Computed values

Crystal & Space group & System & Theory & Result & observed \\
\hline
hexagonal IrPTh & No. 187 & - & DFT (PBEsol) & ΔEf -1.3 eV per atom & - \\
GeSb2Te4 & R3m & - & r2SCAN meta-GGA & electron effective mass m* 0.20 m_0 & - \\
orthorhombic AsAuTe & No. 29 & - & r2SCAN+D4 & ΔEf 0.0 eV per atom & - \\
rhombohedral AlCd₂Li₂ & No. 166 & - & r2SCAN meta-GGA & hyperbolic window width ΔE 0.00 eV; chroma in the L*a*b* color space 2; CIELAB lightness 84; a* (+ red, − green) 2; b* value 0.00; lowest principal plasma energy 5.33 eV & - \\
rhombohedral titanium disulfide & No. 166 & - & HSE06 hybrid DFT & computed bandgap energy 0.7 eV & TiS2 (C6 (CdI2 type), P-3m1): optical gap = 0.7 eV (298 K, near-stoichiometric, slightly Ti-rich) \\
orthorhombic CCd₂Th₃ & No. 47 & - & r2SCAN, from the Fermi surface & mean plasma frequency 3.05 eV & - \\
La2Pd3Ge5 & Ibam & - & r2SCAN meta-GGA & net spin moment 0.0 μB per atom & - \\
monoclinic ClN₃Sr & No. 11 & - & r2SCAN, of the electrons alone, at long wavelengths & optical birefringence 0.331; optical index n 1.761 & - \\
tetragonal ThY & No. 123 & - & r2SCAN meta-GGA & net spin moment 0.0 μB per atom & - \\
hexagonal AsNTi₂ & No. 194 & - & r2SCAN meta-GGA & computed bandgap energy 0.0 eV & - \\
orthorhombic Li₂O₂Pt & No. 71 & temperature: 300, grain: 20 & Boltzmann equation in PET-MAD (on a structure that the potential relaxed and DFT didn't) & phonon mean free path at 50% cumulative lattice thermal conductivity at 300 K (BTE, machine-learning potential) 22.7 nm; mean LTC in 20 nm grains at 300 K from Boltzmann transport calculations using a machine-learned force field 5.5 W m-1 K-1 & - \\
orthorhombic Hf₂N₃Na & No. 71 & - & r2SCAN meta-GGA & static εr 79 & - \\
monoclinic In₂K₂O₆Sn & No. 12 & - & phonons at Γ and the response to a field (r2SCAN) & static permittivity entered in the AMSET transport calculation 8.4; effective polar optical phonon energy 54 meV & - \\
tetragonal CuH₆LiSr₂ & No. 123 & - & r2SCAN meta-GGA & computed min. direct gap 0.89 eV & - \\
monoclinic calcium diantimonide & No. 11 & - & r2SCAN+rVV10 & computed bandgap energy 0.0 eV & band gap = 0 eV (a metal, no gap) \\
cubic BeLiSb & No. 216 & temperature: 300, grain: 50 & r2SCAN meta-GGA & fraction of bulk lattice thermal conductivity retained at a grain size of 50 nm at 300 K (r2SCAN) 23 % & - \\
orthorhombic Na₂Se₃Sn & No. 36 & - & a fit to the RPA's screening (on r2SCAN's bands) & range-separation parameter 1.08 Å⁻¹ & - \\
LiZn2InO4 & Pc & - & r2SCAN, averaged at 300 K & direction-averaged hole mass 2.50 m_0 & - \\
orthorhombic AgFeSe₂ & No. 33 & - & r2SCAN+rVV10 & computed bandgap energy 0.6 eV & AgFeSe2 (phase not stated): band gap = 0.23 eV \\
orthorhombic AlCuSSe & No. 24 & - & HSE06 hybrid DFT & computed min. direct gap 2.63 eV & - \\
orthorhombic BaNb₂O₄ & No. 57 & - & r2SCAN meta-GGA & highest hole effective mass in any crystal direction 0.63 m_0; splitting between the top two valence bands at the VBM 0.56 eV; minimum interband spacing to the next-higher band over near-edge electron states 0.00 eV; minimum splitting between the top two valence bands near the VBM 0.37 eV; abs(Ec↑ − Ec↓) 0.00 eV; depth of the highest opposite-spin valence state below the valence band maximum 0.00 eV & - \\
hexagonal CoSnZr & No. 189 & - & r2SCAN+rVV10 & mean atomic volume 17 Å^3/atom & volume = 17.48 Å³/atom (diffraction) \\
CaPt2Ga2 & I4/mmm & - & DFT (PBEsol) & mean atomic volume 19 Å^3/atom & - \\
tetragonal BBaIr₂P & No. 107 & - & r2SCAN meta-GGA & ΔE vs. competing phases -6 meV atom⁻¹; density of states at the Fermi level 0.23 per eV per atom & - \\